Calculated properties

GGA-PBEsol run on ClH2LuO2 (P2_1/m, #11) finished: V/N = 11.2 A^3/atom; vs expt.: volume = 11.46 Å³/atom (140 K, diffraction)
HSE run on Ag2MgSe3SnTe (Cm, #8) finished: V/N = 29.0 A^3/atom
r²SCAN run on AlOSc3 (Pmmm, #47) finished: V/N = 17.1 A^3/atom
GGA-PBEsol run on BaMgO8S2 (R-3, #148) finished: V/N = 12.5 A^3/atom
GFN1-xTB (tight binding) run on CSi3 (P-4m2, #115) finished: V/N = 16.0 A^3/atom
r²SCAN run on Y3AuAl3Si2 (P-62m) finished: V/N = 19.8 A^3/atom
SevenNet-l3i5 (machine-learned potential) run on Ca2Ni (Cmcm) finished: V/N = 28.1 A^3/atom
PET-OMat-S+D3(BJ) (machine-learned potential) run on gallium monoselenide (Cmcm, #63) finished: V/N = 24.6 A^3/atom; vs expt.: GaSe (P63/mmc): volume = 24.24 Å³/atom (diffraction)
LDA run on Al5Zn (P2/m, #10) finished: V/N = 15.6 A^3/atom
PET-MAD-S 1.6 (machine-learned potential) run on AuAlGeSe4 (C2) finished: V/N = 24.9 A^3/atom
r²SCAN run on AgCa6Cu14MgZn2 (R3m, #160) finished: V/N = 16.7 A^3/atom
GGA-PBEsol run on AuBi2Te (R-3m, #166) (remark: doubtful: it relaxed to a cell whose proportions differ from the given one's by over 8%) finished: V/N = 28.2 A^3/atom
GGA-PBEsol run on Rh6Ta7 (R-3m, #166) finished: V/N = 15.8 A^3/atom
HSE run on Br3Cs2I2Tl3 (C2/m, #12) finished: V/N = 46.5 A^3/atom
rigid-ion Morse (force field) run on GeO8SiSnZr (Pm, #6) finished: V/N = 10.6 A^3/atom
r²SCAN run on ordered Cs0.25Rb0.75AuO (Imm2, #44) finished: V/N = 24.9 A^3/atom
r²SCAN run on PRhSe (P2_13, #198) finished: V/N = 16.5 A^3/atom
rVV10 run on vanadium trichloride (C2/m, #12) finished: V/N = 22.4 A^3/atom; vs expt.: VCl3 (R-3): volume = 22.62 Å³/atom (diffraction)
r²SCAN run on Pt2Pd8Bi (C2/m) finished: V/N = 15.7 A^3/atom
r²SCAN run on Zr2IrPtSi2 (Pmn21) finished: V/N = 16.2 A^3/atom
HSE run on BiMg2O6P (Cmcm, #63) finished: V/N = 12.3 A^3/atom; vs expt.: BiMg2O6P (Pnma): volume = 12.25 Å³/atom (diffraction)
r²SCAN run on Ge3O8Zn2 (C2/m, #12) finished: V/N = 10.4 A^3/atom; vs expt.: Ge3O8Zn2 (P4332): volume = 10.65 Å³/atom (diffraction)
MACE-MPA-0 (machine-learned potential) run on SrBi2HfS4O2 (P1) finished: V/N = 24.2 A^3/atom
r²SCAN run on In2PdSr2 (C2/m, #12) finished: V/N = 29.8 A^3/atom